DFT results

tetragonal Cs$_{3}$FeSe$_{4}$ (I4/mmm, no. 139) / LAK (remark: not the ground state) / total magnetic moment per atom 0.63 Bohr magnetons per atom
cubic FeTi$_{2}$S$_{4}$ (Fd$\bar{3}$m, no. 227), at 2 GPa / r²SCAN / total magnetic moment per atom 0.09 Bohr magnetons per atom
cubic Ti$_{6}$Al$_{2}$C (Fm$\bar{3}$m, no. 225) / r²SCAN / total magnetic moment per atom 0.25 Bohr magnetons per atom
L10 CoPt (P4/mmm), +4.5% biaxial strain in the (001) plane / LDA / total magnetic moment per atom 1.13 Bohr magnetons per atom [lab value: unstrained CoPt (P4/mmm): net moment = 1.2 μB/atom]
CrRh4 (I4/m) / revTPSS / total magnetic moment per atom 0.34 Bohr magnetons per atom
Ru4Ir3RhCo2 (C2) / optB88-vdW+SOC / total magnetic moment per atom 0.08 Bohr magnetons per atom
tetragonal Mn$_{2}$Mo$_{3}$Pt$_{2}$Ni$_{3}$ (P4/mmm, no. 123), +1% (110) biaxial strain / r²SCAN (remark: doubtful: the cell isn't fully relaxed) / total magnetic moment per atom 0.86 Bohr magnetons per atom
NaRhF6 (R-3, #148), (0001) in-plane biaxial strain of +1% / HSE06 / total magnetic moment per atom 0.25 Bohr magnetons per atom
rhombohedral CoCu (R$\bar{3}$m, no. 166), at 10 GPa / PBEsol / total magnetic moment per atom 0.75 Bohr magnetons per atom
NiRu3Co2 (Amm2), +3% biaxial strain in the (100) plane / PBEsol / total magnetic moment per atom 0.37 Bohr magnetons per atom
orthorhombic Pd$_{6}$CoAl$_{2}$ (Fmmm, no. 69), +2% (001) biaxial strain / rMS-RPBEl / total magnetic moment per atom 0.28 Bohr magnetons per atom
tetragonal MnCu$_{5}$P (P4/mmm, no. 123) / PBEsol / total magnetic moment per atom 0.62 Bohr magnetons per atom
cubic TaCo$_{2}$ (Fd$\bar{3}$m, no. 227) / HSEsol / total magnetic moment per atom 0.89 Bohr magnetons per atom
tetragonal Cs$_{3}$OsS$_{4}$ (I4/mmm, no. 139) / LAK / total magnetic moment per atom 0.12 Bohr magnetons per atom
Cr3Pd7 (C2/m), spins ferromagnetic / PBEsol / total magnetic moment per atom 0.89 Bohr magnetons per atom
tetragonal MgZrCoIn (P4$_{2}$/mmc, no. 131) / r²SCAN / total magnetic moment per atom 0.29 Bohr magnetons per atom
hexagonal MoCu$_{3}$Co$_{2}$ (P$\bar{6}$m2, no. 187) / AM05 / total magnetic moment per atom 0.58 Bohr magnetons per atom
tetragonal MgVCo$_{4}$Ga$_{2}$ (P4/mmm, no. 123), cell parameters taken from MgVRh$_{4}$Ga$_{2}$ / r²SCAN (remark: doubtful) / total magnetic moment per atom 0.44 Bohr magnetons per atom
PuOs2 (P63/mmc) / r²SCAN (remark: doubtful) / total magnetic moment per atom 1.36 Bohr magnetons per atom
trigonal SrRuTeO$_{6}$ (P312, no. 149), -2.25% equibiaxial strain in (0001), other strain components zero / LDA / total magnetic moment per atom 0.22 Bohr magnetons per atom
monoclinic GdYO$_{4}$ (Cm, no. 8) / TASK / total magnetic moment per atom 1.17 Bohr magnetons per atom
CaCoPdGe2 (I-4m2) / HSE06 / total magnetic moment per atom 0.34 Bohr magnetons per atom
orthorhombic Fe$_{5}$Sn$_{2}$Si (Cmmm, no. 65) / BEEF-vdW (remark: not the ground state) / total magnetic moment per atom 0.22 Bohr magnetons per atom
tetragonal Co$_{5}$Al (P4/mmm, no. 123) / PBEsol / total magnetic moment per atom 1.15 Bohr magnetons per atom